First-principles data

LAK run on PtSe2, sheet, +1% uniaxial strain in its plane, at right angles to a shortest lattice vector finished: directional harmonic mean hole mass ⟨1/mh*⟩⁻¹ = 2.522 m_e, strain-induced change in total energy = 0.940 meV per atom, uniaxial stress as force per unit width (positive for tension) = 0.757 N/m
rev-vdW-DF2 run on WMo3S8 (space group Pmm2) finished: directional harmonic mean hole mass ⟨1/mh*⟩⁻¹ = 0.763 m_e
DFT-LDA run on β-Na3S4Sb finished: directional harmonic mean hole mass ⟨1/mh*⟩⁻¹ = 0.926 m_e
RPBE run on rhombohedral AlBiO3, (0001) in-plane biaxial strain of -2% finished: directional harmonic mean hole mass ⟨1/mh*⟩⁻¹ = 1.742 m_e
GGA-PBE run on ScAlN2 (space group P-6m2), on the lattice of GaAlN2 finished: directional harmonic mean hole mass ⟨1/mh*⟩⁻¹ = 0.360 m_e
WC run on NbO10Ta3 (space group Amm2, orthorhombic), (001) in-plane biaxial strain of -3.6% (remark: doubtful) finished: directional harmonic mean hole mass ⟨1/mh*⟩⁻¹ = 2.018 m_e
SCAN run on B2GaN4Sc (space group P-42m, tetragonal), ε = +1.6% along [110], all other strain components zero finished: directional harmonic mean hole mass ⟨1/mh*⟩⁻¹ = 1.275 m_e, strain-induced change in total energy = 2.524 meV per atom, uniaxial stress (tension positive) = 5.657 GPa
GGA-PBEsol run on cristobalite-type BO4P (remark: doubtful) finished: directional harmonic mean hole mass ⟨1/mh*⟩⁻¹ = 3.722 m_e
DFT-LDA run on Al2LaO6Y (space group R32, rhombohedral) (remark: doubtful) finished: directional harmonic mean hole mass ⟨1/mh*⟩⁻¹ = 0.975 m_e
r²SCAN run on O6SnSr2Zr (space group I4/m, tetragonal), (001) in-plane biaxial strain of +0.75% (remark: doubtful) finished: directional harmonic mean hole mass ⟨1/mh*⟩⁻¹ = 2.178 m_e
PW91 run on AlB2N2P (space group Cm, monoclinic), with the lattice vectors of GaB2N2P finished: directional harmonic mean hole mass ⟨1/mh*⟩⁻¹ = 0.510 m_e
GGA-PBE run on zinc-blende InP (space group F-43m) finished: directional harmonic mean hole mass ⟨1/mh*⟩⁻¹ = 0.095 m_e [observed: hole mass 0.64 m_e (density-of-states)]
revPBE+D3(BJ) run on Cu2MgO4 (space group I41/a, tetragonal), external pressure of 6 GPa finished: directional harmonic mean hole mass ⟨1/mh*⟩⁻¹ = 2.815 m_e
GGA-PBE run on Mo3S4Se4W (space group Pm, monoclinic), (001) in-plane biaxial strain of -1% finished: directional harmonic mean hole mass ⟨1/mh*⟩⁻¹ = 0.961 m_e
optB88-vdW run on Ga3InSSe3 (space group P3m1, trigonal), (0001)-plane biaxial strain: +2%, cell clamped out of plane finished: directional harmonic mean hole mass ⟨1/mh*⟩⁻¹ = 0.173 m_e
mBJ run on tetragonal ClOY, (001) in-plane biaxial strain of -1.5% finished: directional harmonic mean hole mass ⟨1/mh*⟩⁻¹ = 1.270 m_e
r²SCAN run on O4TiZr (space group I-4m2, tetragonal) finished: directional harmonic mean hole mass ⟨1/mh*⟩⁻¹ = 2.724 m_e
r²SCAN run on MoO5Pb (space group Amm2, orthorhombic) finished: directional harmonic mean hole mass ⟨1/mh*⟩⁻¹ = 1.780 m_e
r2SCAN+D3(BJ) run on S4Se2Sn2Ti (space group P3m1, trigonal) finished: directional harmonic mean hole mass ⟨1/mh*⟩⁻¹ = 0.216 m_e
DFT-LDA run on CaO6PbZr2 (space group Pmm2, orthorhombic) (remark: doubtful) finished: directional harmonic mean hole mass ⟨1/mh*⟩⁻¹ = 2.442 m_e
GGA-PBE run on HfO8Zr3 (space group Pm, monoclinic), (001) in-plane biaxial strain of +1.2% finished: directional harmonic mean hole mass ⟨1/mh*⟩⁻¹ = 2.541 m_e
GGA-PBE run on LuNbO8ScTa (space group P2, monoclinic), (010)-plane biaxial strain: +4.5%, cell clamped out of plane finished: directional harmonic mean hole mass ⟨1/mh*⟩⁻¹ = 1.981 m_e, strain-induced change in total energy = 58.58 meV per atom, average in-plane stress (tensile positive) = 15.61 GPa
GGA-PBEsol run on Cl5O4Re2 (space group P1, triclinic), (001)-plane biaxial strain: +1.5%, cell clamped out of plane (remark: doubtful) finished: directional harmonic mean hole mass ⟨1/mh*⟩⁻¹ = 5.855 m_e
MS2 run on NiO (space group R-3m, rhombohedral) finished: directional harmonic mean hole mass ⟨1/mh*⟩⁻¹ = 0.846 m_e, largest on-site spin moment = 1.563 μ_B [observed: ordered moment 1.94 μB (for Ni, 2 K, neutron powder diffraction); NiO (rocksalt, Fm-3m): hole mass 6 m_e]